Computed values

Formula & Symmetry & System & Theory & Result & experimental value \\
\hline
C5H5NO & P41212 & under an applied pressure of 2 GPa & HSE06+D3 & change in volume -10.89 % & - \\
Hf2SnS5Se & P3m1 & +1.5% (0001) biaxial strain & rev-vdW-DF2 & calculated smallest direct gap 1.410 eV & - \\
BaCuGa3 & I4mm & - & HSE06 & calculated band gap 0.00 eV & - \\
C4H6N4O3S2 & P-1 & under an applied pressure of 4 GPa & DD-r2SCANH & calculated smallest direct gap 5.628 eV & - \\
antiperovskite Ba3SnO & - & - & PBEsol & volume 31.3 Å³ per atom & volume 32.34 Å³/atom (diffraction) \\
Ni3Si & Pm-3m & - & AM05 & density of states within about 0.2 eV of the Fermi level 0.558 states/eV per atom; mean Fermi velocity 1.491 10⁵ m/s & - \\
Cu3AsTe4 & Pmn21 & - & PBEsol & energy of formation 0.01 eV per atom & - \\
BaSrSn2Se4 & P2/m & - & PET-MAD-S 1.6 (machine-learned potential) & shear modulus (Hill average) 26.62 GPa; Young's modulus (Hill average) 66.65 GPa; Poisson's ratio (Hill average) 0.252; longitudinal speed of sound in a polycrystal 3.912 km/s; transverse speed of sound in a polycrystal 2.253 km/s; elastic Debye temperature 237.6 K & - \\